Compound & Space group & Case & Method & Remark & Result & lab value \\
\hline
stannite Cu$_{2}$HgGeTe$_{4}$ & - & - & r²SCAN+D3(BJ) & - & calculated band-gap energy 0.00 eV & - \\
monoclinic La$_{4}$TeSe$_{3}$At$_{4}$ & #8 & - & r²SCAN+D4 & - & formation energy -2.01 eV per atom & - \\
cubic MgZrIrCo & #216 & (110)-plane biaxial strain: +3% & HSE06 & - & lowest Γ-point phonon frequency excluding acoustic modes (imaginary reported as negative) 164.1 cm⁻¹ & - \\
tetragonal LaPtSi & #109 & - & HSE12 & without LO-TO splitting & maximum zone-center phonon frequency (no LO-TO splitting) 324 cm⁻¹ & - \\
tetragonal Cd$_{4}$S$_{2}$SeTe & #82 & - & rSCAN & - & formation energy -0.70 eV per atom & - \\
rhombohedral Lu$_{2}$NO & #166 & - & PBEsol & - & Debye temperature (elastic) 455.3 K & - \\
Ca3GeO5 & P-43m & - & SevenNet-l3i5 (machine-learned potential) & - & bulk modulus K 92 GPa & - \\
ZrNbRuN3 & P6322 & - & MS-B86bl & - & mean atomic volume 11.0 Å3/atom & - \\
cubic TiOsCoGa & #216 & constrained to the TiFeCoGa lattice & PBEsol & - & electronic DOS in a window of about ±0.2 eV centered on the Fermi energy 0.203 states/eV per atom; mean carrier speed at the Fermi energy 2.328 10⁵ m/s; highest spin moment of any atom 0.000 μB & - \\
monoclinic Sn$_{3}$S$_{2}$Se$_{4}$ & #8 & (001)-plane biaxial strain: +1% & r²SCAN+D3(BJ) & - & unit-cell edge length a 14.06 Å; b-axis lattice constant 3.809 Å; c-axis lattice parameter 8.910 Å; ρ 5.317 g/cm3; nearest-neighbor distance averaged over all atoms 2.640 Å; shortest S nearest-neighbour distance 2.577 Å & - \\
tetragonal HgCd$_{2}$ZnTe$_{4}$ & #82 & - & PBEsol & - & lowest Γ-point phonon frequency excluding acoustic modes (imaginary reported as negative) 30.81 cm⁻¹; average lattice thermal conductivity at 300 K 2.141 W/m·K; κ$_{ph}$(300 K) perpendicular to the c axis 2.263 W/m·K; lattice thermal conductivity parallel to c (300 K) 1.898 W/m·K; lattice thermal conductivity (κ$_{xx}$ + κ$_{yy}$ + κ$_{zz}$)/3 at 300 K with one isotope per element 2.151 W/m·K & - \\
cubic TiOs$_{2}$Ge & #225 & - & r2SCAN & - & mean atomic volume 14.1 Å3/atom & - \\
Tl2ICl & Amm2 & -0.5% biaxial strain in the (001) plane & rVV10 & without LO-TO splitting & maximum zone-center phonon frequency (no LO-TO splitting) 106 cm⁻¹ & - \\
MgSc3O & Pm-3m & - & MACE-MPA-0 (machine-learned potential) & - & formation energy -1.29 eV per atom & - \\
trigonal TiSnPtSe$_{6}$ & #156 & - & rVV10 & - & formation energy -0.55 eV per atom & - \\
rhombohedral CdAlSbSe & #160 & (0001)-plane biaxial strain: -3% & r2SCAN & - & mean atomic volume 27.8 Å3/atom & - \\
PbBr3 & C2/m & +1.12% shear strain between [100] and [010] & GW (G₀W₀@HSE06) & - & calculated band-gap energy 3.73 eV & - \\
B19 TiPt & Pmma & +3.38% shear strain between [100] and [010] & r2SCAN & - & lowest Γ-point phonon frequency excluding acoustic modes (imaginary reported as negative) 70.18 cm⁻¹ & - \\
2H-tin disulfide & - & (0001)-plane biaxial strain: -1.5% & rev-vdW-DF2 & - & lowest Γ-point phonon frequency excluding acoustic modes (imaginary reported as negative) 200.4 cm⁻¹; average lattice thermal conductivity at 300 K 11.30 W/m·K; κ$_{ph}$(300 K) perpendicular to the c axis 15.87 W/m·K; lattice thermal conductivity parallel to c (300 K) 2.148 W/m·K; lattice thermal conductivity (κ$_{xx}$ + κ$_{yy}$ + κ$_{zz}$)/3 at 300 K with one isotope per element 11.57 W/m·K & SnS2 (P-3m1): thermal conductivity 3.45 W/(m K) (nanostructure, 16 nm, in the basal plane, 295 K, microfabricated thermoelectric measurement platform) \\
tetragonal BaCaSb & #129 & - & HSE12s & doubtful: the average over energy may be far from the value at the Fermi level itself, and can even change the other way & electronic DOS in a window of about ±0.4 eV centered on the Fermi energy 1.084 states/eV per atom & - \\
tetragonal NaTaN$_{2}$ & #122 & - & DD-r²SCANH & - & calculated direct band gap 4.282 eV & - \\
triclinic Si$_{2}$Sb$_{2}$TeSe$_{5}$ & #1 & - & r²SCAN+D3(BJ) & - & avg. NN distance (Se) 2.288 Å & - \\
trigonal HfPt$_{2}$O$_{6}$ & #162 & - & AM05 & - & calculated direct band gap 1.655 eV & - \\
tetragonal AlB$_{3}$N$_{4}$ & #115 & +1.5% [110] uniaxial strain & DD-RSH-CAM & - & calculated band-gap energy 5.47 eV & - \\
Bi2Te3-type In2Te3 & R-3m & -1.2% uniaxial strain along [0001] & HSE06+D3(BJ) & - & calculated band-gap energy 0.00 eV & unstrained In2Te3 (F-43m): band gap 1.0 eV (298 K) \\
cubic ZrNH & #216 & - & SevenNet-0 (machine-learned potential) & - & lowest Γ-point phonon frequency excluding acoustic modes (imaginary reported as negative) 281.8 cm⁻¹ & - \\
tetragonal AuGaI$_{4}$ & #82 & - & r2SCAN & - & mean atomic volume 39.7 Å3/atom & - \\
FePt2Cd & P4/mmm & - & PBEsol & - & bulk modulus K 192 GPa & - \\
rhombohedral hafnium diselenide & #166 & pressure: 0.5 GPa & LMBJ & - & calculated direct band gap 2.076 eV & HfSe2 (1T, P-3m1) at ambient pressure: smallest direct gap 2.02 eV (reflectivity) \\
orthorhombic Cr$_{3}$Co$_{6}$InGa$_{2}$ & #71 & - & SevenNet-0 (machine-learned potential) & - & Voigt–Reuss–Hill shear modulus 28.98 GPa; E$_{Hill}$ 82.61 GPa; largest normal-mode wavenumber at the simulation cell's Brillouin-zone center 212.5 cm⁻¹; mixing enthalpy with respect to Fm-3m CrCo$_{2}$In and Fm-3m CrCo$_{2}$Ga -4.937 meV per atom; Voigt-Reuss-Hill Poisson ratio ν$_{VRH}$ 0.425; polycrystalline longitudinal sound velocity 5.086 km s⁻¹ & - \\
tetragonal In$_{2}$SeBr$_{4}$ & #139 & - & LDA & - & largest normal-mode wavenumber at the simulation cell's Brillouin-zone center 176.8 cm⁻¹ & - \\
monoclinic Mg$_{2}$SnS$_{3}$O & #8 & - & HSE06 & - & mean atomic volume 21.4 Å3/atom & - \\